monoclinic GaAlO3 was studied in PET-OMat-S (machine-learned potential), where its atomic volume equals 10 Å^3/atom.
Within PET-OMat-S (machine-learned potential), AlN [F-43m] is found to have an atomic volume of 11 Å^3/atom. In experiments on AlN (P63mc), the volume is 10.43 Å³/atom (diffraction).